DFT results

Compound; Space group; System; Functional; Remark; Result; observed
Nd2ThSi4; Immm; -; DFT-r2SCAN; 4f levels left out; calculated band gap 0.0 eV; -
GdGaO3; Pnma, No. 62; (120) surface; DFT-r2SCAN; -; surface energy 1.5 J/m2; -
orthorhombic LaTiO3; Pnma, No. 62; -; DFT-r2SCAN; -; energy of formation -3.5 eV/atom; -
Na4B2O5; C2/c, No. 15; -; DFT-r2SCAN; -; "density 2.61 g/cm³; energy above competing phases -14 meV/atom; cohesive energy 5.07 eV/atom"; -
Ti3Zn2Ga; Cmmm, No. 65; -; PBEsol+DMFT at 600 K with a fixed double counting; -; magnetic ions' share of the states at the poorer edge of the gap by DMFT, taken as 0 if there is no gap or a wide band sets it 0.00 %; -
Be3Al2Si6O18; P6/mcc; -; DFT-r2SCAN; -; net moment 0.0 μB/atom; -
Fe2N; P-1; -; DFT-r2SCAN; -; "density 6.81 g/cm³; energy above competing phases 88 meV/atom; cohesive energy 4.73 eV/atom; states at Fermi level 0.47 per eV per atom"; Fe2N (phase not stated): density = 7.08 g/cm³ (X-ray density)
C11b FeAl2; -; no spin; DFT-r2SCAN; -; "density 4.88 g/cm³; cohesive energy 4.20 eV/atom"; -
Si2(CN2)N2; Aea2; -; DFT-r2SCAN; -; "density 2.23 g/cm³; energy above competing phases 85 meV/atom; cohesive energy 5.93 eV/atom"; -
TlSr2SbO6; R-3, No. 148; (10-14) surface; DFT-r2SCAN; -; surface energy 1.1 J/m2; -
Co2NbGa; Fm-3m; -; DFT-r2SCAN; -; energy of formation -0.3 eV/atom; -
Ca3TeO6; R-3, No. 148; -; DFT-r2SCAN; -; calculated band gap 3.8 eV; -
La2MgTiO6; P2_1/c, No. 14; (11-3) surface; DFT-r2SCAN; perhaps lowered by a distortion; surface energy 1.2 J/m2; -
LiVF3; R3c, No. 161; -; r²SCAN+U; -; bulk modulus 73 GPa; -
Zr5H8; I4/m, No. 87; -; DFT-r2SCAN; the crystal is unstable; energy to give off H2 1.81 eV per molecule; -
Y4ZnSe3; I4/mmm, No. 139; (100) surface; DFT-r2SCAN; -; work function 3.1 eV; -
SrSbF5; Pbcm, No. 57; -; diffusion Monte Carlo on cohesion (with LDA's fixed nodes, against r²SCAN); -; correction by diffusion Monte Carlo to the cohesive energy -0.07 eV per atom; -
kesterite-type Cu2ZnSnS4; -; -; HSE06+D3; -; "bulk modulus in HSE06 81 GPa; shear modulus in HSE06 31 GPa; Young's modulus in HSE06 83 GPa; mean sound speed 2.878 km/s; shear modulus of the softest plane and direction 18.0 GPa"; bulk modulus = 74 GPa (ordered kesterite, 300 K, high-pressure powder XRD)
C13H7NF4; P-1, No. 2; (112) surface; r²SCAN+rVV10; -; surface energy 0.1 J/m2; -
HgCrO(PO4); C2/c, No. 15; -; r²SCAN+U; -; volume 12 Å³/atom; -
half-Heusler LiMgSb; -; -; DFT-HSE06; -; calculated band gap 1.4 eV; -
alpha-TeO2; P4_12_12, No. 92; -; DFT-r2SCAN; -; energy of formation -1.1 eV/atom; formation enthalpy = -77.1 kcal/mol, or -1.11 eV/atom (298 K)
BaCa2MgSi2O8; P-3, No. 147; -; derived from diffusion Monte Carlo on cohesion (with LDA's fixed nodes) and from the RPA on formation and cohesion (on r²SCAN's orbitals); -; shortfall of the RPA's cohesive energy 0.24 eV per atom; -
Sc4NiAg3; P4/mmm; -; DFT-r2SCAN; the crystal is unstable; energy given off on taking up H2 2.20 eV per molecule; -
RbNiH3; P6_3/mmc, No. 194; -; DFT-r2SCAN; -; energy of formation -0.3 eV/atom; -
Ba2La2CoTe2O12; R-3, No. 148; -; DFT-r2SCAN; -; volume 14 Å³/atom; -
RbCoCrF6; C2/m; -; r²SCAN+U; -; "density 3.78 g/cm³; energy above competing phases -2 meV/atom"; -
Y4Co3Cu; Pmm2, No. 25; -; DFT-r2SCAN; -; "density 5.87 g/cm³; energy above competing phases 54 meV/atom; cohesive energy 4.41 eV/atom; states at Fermi level 0.56 per eV per atom"; -
K3Au3As2; R-3m, No. 166; -; r²SCAN+rVV10; -; volume 27 Å³/atom; -
HoVB4; Pbam; -; DFT-r2SCAN; -; "shear modulus 208 GPa; Young's modulus 475 GPa"; -
Ag2HgGeSe4; I-42m, No. 121; (103) surface; DFT-r2SCAN; -; surface energy 0.3 J/m2; -
Ba4SbAsO; I4mm, No. 107; -; derived from diffusion Monte Carlo on cohesion (with LDA's fixed nodes) and from the RPA on formation and cohesion (on r²SCAN's orbitals); -; shortfall of the RPA's cohesive energy 0.04 eV per atom; -